Computed values

| Formula | Symmetry | System | Theory | Remark | Result | observed |
|---|---|---|---|---|---|---|
| magnesium orthosilicate (Mg2SiO4) | Cmc21 | +2.4% biaxial strain in the (001) plane, other dimensions held | HSE06 | - | calculated Eg^dir 6.215 eV | unstrained Mg2SiO4 (forsterite, Pnma): band gap 8.8 eV (298 K, approximate value) |
| SbNS | P21/c | - | optB88-vdW | - | hole conductivity effective mass (directional harmonic mean) 0.443 m₀ | - |
| zinc peroxide (ZnO2) | Pa-3 | - | HSE06+BSE | - | binding energy Eb of the lowest-energy direct exciton 1.113 eV; excitation energy of the lowest-lying bright excitonic state 3.531 eV; 589 nm refractive index with excitonic contributions included 1.918 | - |
| YPd5Ga | P4/mmm | - | r²SCAN | - | ρab (phonon-limited, 300 K) 8.883 micro-ohm cm; phonon resistivity ρph parallel to c at room temperature 9.970 micro-ohm cm; λ 0.142; electron mean free path λ (300 K) 20.59 nm | - |
| CoZnSi | P21/m | - | r²SCAN | - | formation energy -0.18 eV atom⁻¹ | - |
| SrCa3Te2S2 | Cmmm | - | r²SCAN | - | formation energy -2.11 eV atom⁻¹ | - |
| copper indium telluride (CuInTe2) | I-42d | - | HSE06 | - | atomic volume 30.6 Å³ per atom | volume 29.33 Å³/atom (diffraction) |
| RbLi2As | Fm-3m | - | vdW-DF3-opt1 | - | hole conductivity effective mass (directional harmonic mean) 0.253 m₀ | - |
| NbNi2Si2 | I4/mmm | - | PET-OMat-S (machine-learned potential) | - | elastic stiffness c44 89.91 GPa; Poisson's ratio (Hill) 0.322; speed of sound (longitudinal, polycrystalline) 6.546 km/s; transverse sound velocity vt of the polycrystalline aggregate 3.355 km/s; elastic-constant Debye temperature TD 475.9 K | - |
| Na2AlGaS3Te | P1 | - | MACE-MPA-0 (machine-learned potential) | - | atomic volume 25.6 Å³ per atom | - |
| Li3RhO4 | Cmmm | +2% biaxial strain in the (010) plane | r²SCAN | - | calculated energy gap 0.89 eV | - |
| lithium tetraselenophosphate (Li3PSe4) | Pmn21 | at 6 GPa | r²SCAN | without LO-TO splitting | ω_max(Γ) 488 1/cm | - |
| Y2CuTe | R3m | - | PET-OMat-S (machine-learned potential) | - | atomic volume 26.8 Å³ per atom | - |
| SrIr3Ga2 | P6/mmm | - | PBEsol | - | lowest Γ-point phonon frequency excluding acoustic modes (imaginary reported as negative) -88.92 1/cm | - |
| Na2SnCl4F2 | C2/m | - | PBEsol | doubtful: the cell and its end members may not have kept one structure | ΔE_mix vs. P-31m Na2SnF6 and P-31m Na2SnCl6 8.495 meV atom⁻¹ | - |
| InGa4P3Sb2 | R3m | - | r²SCAN | - | atomic volume 24.7 Å³ per atom | - |
| zinc germanium arsenide (ZnGeAs2) | Pna21 | - | r²SCAN | - | formation energy -0.22 eV atom⁻¹ | ZnGeAs2 (I-42d): formation enthalpy -73.2 kJ/mol |
| GaAl3N3Sb | P3m1 | - | BEEF-vdW | - | atomic volume 15.1 Å³ per atom | - |
| Mg2Si3 | Pnnm | - | rMS-RPBEl | - | atomic volume 19.5 Å³ per atom | - |
| MgPtCu4 | F-43m | - | MS1 | - | density of electronic states g(E) within roughly 0.2 eV on either side of the Fermi level 0.362 states/eV per atom | - |
| trigonal AgC2N3 | P3121 | +3% uniaxial strain along [1-100] | LC-ωPBE+SOC | - | calculated Eg^dir 9.700 eV | - |
| Hf4Ta4Se3S | I4mm | - | r²SCAN+D3(BJ) | - | density of electronic states g(E) within roughly 0.4 eV on either side of the Fermi level 0.484 states/eV per atom | - |
| Sr2PtZn | R3m | - | rSCAN | - | density of electronic states g(E) within roughly 0.2 eV on either side of the Fermi level 0.579 states/eV per atom; Fermi velocity averaged over the Fermi surface 5.100 10⁵ m/s | - |
| Pb4CdSe2Te3 | R3m | - | r²SCAN0 | - | calculated Eg^dir 1.625 eV | - |
| MgB2GeN4 | I-42m | - | HSE06+BSE | - | 589 nm refractive index with excitonic contributions included 2.314 | - |
| Pt2Cu3 | C2/m | - | HSE06 | - | density of electronic states g(E) within roughly 0.2 eV on either side of the Fermi level 0.323 states/eV per atom | - |
| Sc4TiN4 | I4/m | - | MS2 | doubtful: it includes the strain energy of another functional's geometry | formation energy -1.78 eV atom⁻¹ | - |
| mercury(II) molybdate (HgMoO4) | C2/c | +2.4% uniaxial strain along [100] | WC | - | atomic volume 13.1 Å³ per atom | unstrained HgMoO4 (C2/c): volume 13.58 Å³/atom (diffraction) |
| SiGeC3 | Cm | - | r²SCAN | doubtful: the cell and its end members may not have kept one structure | ΔE_mix vs. C2/m Si2C3 and C2/m Ge2C3 4.498 meV atom⁻¹ | - |
| Hf3Pt2 | P-3m1 | - | PBEsol | - | elastic stiffness c33 148.9 GPa; elastic stiffness c44 23.66 GPa; Poisson's ratio (Hill) 0.420; speed of sound (longitudinal, polycrystalline) 3.433 km/s; transverse sound velocity vt of the polycrystalline aggregate 1.276 km/s; elastic-constant Debye temperature TD 157.6 K | - |
| TaAu | P4/mmm | - | HSE06 | - | atomic volume 17.3 Å³ per atom | - |
| VRu2Zn | P4/mmm | at 4 GPa | PBEsol | - | calculated energy gap 0.00 eV | - |